[vdW-DF-cx] ordered Mg0.5Zn0.5O in Pm, biaxially strained by +1% in the (010) plane: electron band mass = 0.26 m₀
[HSE06 hybrid DFT] Cs2AgInCl6 in Fm-3m, on the lattice of Cs2AgInBr6: calculated energy gap = 2.77 eV
[r2SCAN+rVV10] Ru3Si2 in P-6m2, in the unit cell of Ru3Ge2: calculated energy gap = 0.00 eV
[GGA-PBEsol] Li2TiWO6 in R3 (remark: doubtful: it includes the strain energy of another functional's geometry): formation energy per atom = -2.53 eV/atom
[PET-OMat-S+D3(BJ) (machine-learned potential)] Ga3InTeSe3 in P3m1, +3% axial strain in the [11-20] direction: lowest optical-branch frequency at the BZ center (negative for an imaginary mode) = 15.21 cm-1
[GGA-PBEsol] ordered Si0.5Ge0.125Sn0.375 in P2, +2.25% [001]/[010] shear strain: average nearest-neighbour interatomic distance = 2.474 Å, shortest Si–X distance (X in the first shell) = 2.400 Å, maximum first-shell Si–neighbour separation r_max = 2.600 Å
[SevenNet-l3i5 (machine-learned potential)] BaMnCu2 in P4/mmm (remark: without LO-TO splitting): highest phonon wavenumber at q = 0 (without LO–TO splitting) = 212 cm-1
[MACE-MPA-0 (machine-learned potential)] Sn7Ge3Si2 in P3m1: cell volume per atom = 29.7 Å³/atom
[SevenNet-l3i5 (machine-learned potential)] HfZr2CN2 in I4/mmm: G_VRH = 137.9 GPa, Hill-averaged Young's modulus = 349.5 GPa, elastic modulus C11 = 446.1 GPa, elastic modulus C12 = 203.8 GPa, elastic modulus C13 = 133.0 GPa, elastic modulus C33 = 424.5 GPa
[r2SCAN+rVV10] Mg3ScAg4 in P4/mmm, P4/mmm order with 50% unlike pairs: DOS near EF (about ±0.4 eV) = 0.426 states/eV per atom
[rSCAN] B1 niobium monocarbide: cell volume per atom = 11.2 Å³/atom; vs lab value: volume 11.16 Å³/atom (diffraction)
[GGA-PBE] NiCo2Ti in R-3m: magnetization M = 0.44 Bohr magnetons per atom
[rev-vdW-DF2] Ge2SbGaTe5 in P3m1, biaxially strained by -1.5% in the (0001) plane: lattice parameter along the a axis = 4.137 Å, cell parameter along the c axis = 16.97 Å, density ρ = 6.437 g/cm^3, average nearest-neighbour interatomic distance = 2.910 Å, shortest Te–X distance (X in the first shell) = 2.765 Å, maximum first-shell Te–neighbour separation r_max = 3.168 Å
[AM05] BiSrNO2 in I4/mcm (remark: doubtful): DOS near EF (about ±0.2 eV) = 0.393 states/eV per atom
[PBE+D3(BJ)] W2ZrS6 in P3m1, -1% biaxial strain in the (0001) plane: cell volume per atom = 18.1 Å³/atom
[PBEsol+SOC] ordered Sn0.25Ge0.75 in P-4m2, biaxially strained by +2% in the (110) plane: DOS near EF (about ±0.2 eV) = 0.072 states/eV per atom, strain energy per atom = 6.177 meV per atom, average of the two in-plane principal stresses (tension taken as positive) = 1.839 GPa
[r2SCAN meta-GGA] SnZrPb2O6 in Amm2: calculated smallest direct gap = 2.759 eV
[r2SCAN meta-GGA] TiSnPb2O6 in P4mm: formation energy per atom = -2.06 eV/atom
[r2SCAN meta-GGA] Zr2NbPb3O9 in Cmmm, under an applied pressure of 12 GPa: calculated energy gap = 0.00 eV
[r2SCAN meta-GGA] Ga in Cmce: DOS near EF (about ±0.2 eV) = 0.178 states/eV per atom
[HSE03] chalcopyrite zinc germanium arsenide, biaxially strained by +1.5% in the (001) plane: calculated energy gap = 0.70 eV; vs lab value: unstrained ZnGeAs2 (chalcopyrite, I-42d): band gap 1.15 eV (at Γ)
[GGA-PBE] lanthanum yttrium oxide (LaYO3) in P3m1, biaxially strained by +3% in the (10-10) plane: electron band mass = 1.02 m₀
[DFT-LDA] ordered Cd0.5Zn0.5Cl2, 2D sheet, biaxially strained in plane by +3.6%: valence band maximum below the vacuum level = 8.09 eV
[LDA (VWN)] NaTl-type CdLi in Fd-3m: DOS near EF (about ±0.2 eV) = 0.341 states/eV per atom, mean magnitude of the group velocity on the Fermi surface = 9.994 10⁵ m/s